Computed values

Task: estimate the r2SCAN result for Ir₂Al₃ (P4̄c2, tetragonal).
Answer: mean atomic volume 15.1 A^3/atom

Q: What does r2SCAN+rVV10 give for Nd₂CuSbSe₅ (Pnma, orthorhombic)?
A: The mean atomic volume is 24.5 A^3/atom.

Task: estimate the r2SCAN result for ZrTaONS2 (P21).
Answer: mean atomic volume 15.0 A^3/atom

Q: What does HSE06 give for Cs6Cu2Si2PoTe7 (P21)?
A: The mean atomic volume is 41.7 A^3/atom.

Q: What does r2SCAN give for ordered CsHg₀.₇₅Zn₀.₂₅In₀.₅Al₀.₅Te₃ (C2/c, monoclinic)?
A: The mean atomic volume is 39.6 A^3/atom.

Task: estimate the r2SCAN result for Tl2ZnTe2 (Ibam).
Answer: mean atomic volume 34.1 A^3/atom

Q: What does r2SCAN+U give for KGaV₂O₇ (P2₁, monoclinic)?
A: The mean atomic volume is 17.7 A^3/atom.

Task: estimate the r2SCAN+rVV10 result for AgScTe₂ (R3̄m, rhombohedral).
Answer: mean atomic volume 26.4 A^3/atom

Task: estimate the r2SCAN+rVV10 result for BiGaTe (R3̄m, rhombohedral).
Answer: mean atomic volume 32.9 A^3/atom

Q: What does r2SCAN+U give for MnV₂F₆ (P4₂/mnm, tetragonal)?
A: The mean atomic volume is 12.7 A^3/atom.

Q: What does r2SCAN give for CsAgCuNbTe₄ (Ama2, orthorhombic)?
A: The mean atomic volume is 35.2 A^3/atom.

Q: What does r2SCAN+U give for orthorhombic perovskite copper(II) selenite?
A: The mean atomic volume is 11.7 A^3/atom.
In experiments on CuSeO3 (P-1), the volume is 13.20 Å³/atom (diffraction).

Task: estimate the r2SCAN+rVV10 result for NaB₅N₅(PF₆) (P1, triclinic).
Answer: mean atomic volume 11.6 A^3/atom

Q: What does r2SCAN+U+rVV10 give for KCuCl₄ (I4/mcm, tetragonal)?
A: The mean atomic volume is 26.2 A^3/atom.

Task: estimate the r2SCAN result for Fe₂Ir (Cmcm, orthorhombic).
Answer: mean atomic volume 13.0 A^3/atom

Task: estimate the r2SCAN result for Ti₃TaFe₈AlSi₃ (Pm3̄m, cubic).
Answer: mean atomic volume 11.6 A^3/atom